r2SCAN+SOC run on Pt₃Ag₅ (Cmmm, orthorhombic) finished: D(E) averaged from about 0.2 eV below to about 0.2 eV above EF = 0.464 states/eV per atom
r2SCAN meta-GGA run on Na₂TaNbO₆ (R3, rhombohedral) finished: E_form = -2.82 eV/atom
Stillinger-Weber (force field) run on Cd₂Hg₂STe₃ (R3m, rhombohedral) finished: bulk modulus B = 47 GPa
r2SCAN-L run on HfWMn4 (F-43m) finished: atomic volume = 13.0 Å³/atom
DFT (PBEsol) run on Ni₂PdCuIn₂ (P6̄m2, hexagonal) finished: lowest zone-centre optic mode frequency (negative when imaginary) = -61.03 cm-1
HISS run on BaPb₅ (P6/mmm, hexagonal) finished: theoretical band-gap energy = 0.00 eV
BEEF-vdW run on SrMg₂Pd (Cmcm, orthorhombic) finished: E_form = -0.46 eV/atom
DFT-LDA run on ZrSnSe₂S₂ (P4̄, tetragonal), 6 GPa finished: theoretical band-gap energy = 0.70 eV
EAM (force field) run on TiAl7 (Fm-3m), +1% biaxial strain in the (001) plane finished: E(ε) − E(0) = 1.346 meV/atom, average in-plane stress (tensile positive) = 1.273 GPa
DFT (PBEsol) run on MgNbRh₂ (Fm3̄m, cubic) finished: atomic volume = 15.1 Å³/atom
BEEF-vdW run on CoPd2 (Immm), spins up-up-down-down (remark: doubtful) finished: ΔE with respect to the parallel-spin start = 60.59 meV per Co atom
r2SCAN meta-GGA run on Ruddlesden–Popper K₂SrTa₂O₇, uniaxially strained by -2% along [110] finished: theoretical band-gap energy = 2.61 eV; vs observed: K2SrTa2O7 (I4/mmm): optical gap = 3.8 eV (roughly, at an unstated temperature, by diffuse reflectance, on a powder)
r2SCAN meta-GGA run on NbCo4Pt (F-43m) finished: net magnetic moment μ = 1.10 μB/atom
TM run on Mo2VSi2 (P4/mbm), -1.2% biaxial strain in the (001) plane finished: D(E) averaged from about 0.2 eV below to about 0.2 eV above EF = 0.807 states/eV per atom
r2SCAN+SOC run on Hf2Ge (I4/mcm), +0.5% uniaxial strain along [001] (remark: doubtful) finished: D(E) averaged from about 0.2 eV below to about 0.2 eV above EF = 0.365 states/eV per atom
PET-OMat-S (machine-learned potential) run on NiTi (P31m, trigonal), 2 GPa finished: atomic volume = 13.4 Å³/atom; vs observed: NiTi (P21/m) at ambient pressure: volume = 13.68 Å³/atom (diffraction)